Computed values

FeCo3 in P-6m2
functional: GGA-PBEsol
volume per atom: 10.5 Å3/atom

In2SeS in P-3m1, 2D sheet, 2 layers thick
functional: r²SCAN
IP: 6.23 eV

GeSn2S3Se3 in Cm, 2D sheet, 2 layers thick
functional: r²SCAN
remark: doubtful
IP: 6.00 eV

PtHfGe2(100) slab in Pmn21, slab thickness = 7.6 Å
functional: r²SCAN+rVV10+SOC
work function φ: 4.48 eV

In2TeSe in R3m, 2D sheet, 1-layer
functional: r²SCAN+D3(BJ)
remark: doubtful: it includes the strain energy of another functional's geometry
E_f: -0.48 eV atom⁻¹

TiHfCSi in Pmc21
functional: PET-MAD-S 1.6 (machine-learned potential)
remark: without LO-TO splitting
highest Γ-point phonon frequency: 491 1/cm

alpha-cristobalite SiO2(001) slab, slab thickness = 12.4 Å
functional: GGA-PBE
E_vac − E_CBM: 4.41 eV
lab value: SiO2 (amorphous): electron affinity 0.9 eV (298 K)

MgAu2PbSn2 in R3m, (11-20) surface, 6.9 Å film
functional: GGA-PBEsol
work function φ: 4.15 eV

orthorhombic RuB2, point defect V_Ru×, cell size N_atoms = 24
functional: r²SCAN
average outward displacement of the defect's nearest neighbors: -0.076 Å
maximum host-atom displacement: 0.121 Å

AlTa3C2 MAX phase
functional: GGA-PBEsol
lattice constant a: 3.077 Å
cell parameter along the c axis: 19.13 Å
lab value: a = 3.09, c = 19.135 Å (293 K, diffraction)

GaInSbAs(11-20) slab in P3m1, slab thickness = 4.3 Å
functional: GGA-PBEsol
E_vac − E_CBM: 3.83 eV

NbTaScYO8 in P2
functional: GGA-PBE
hole eff. mass (directional harmonic avg.): 2.027 m0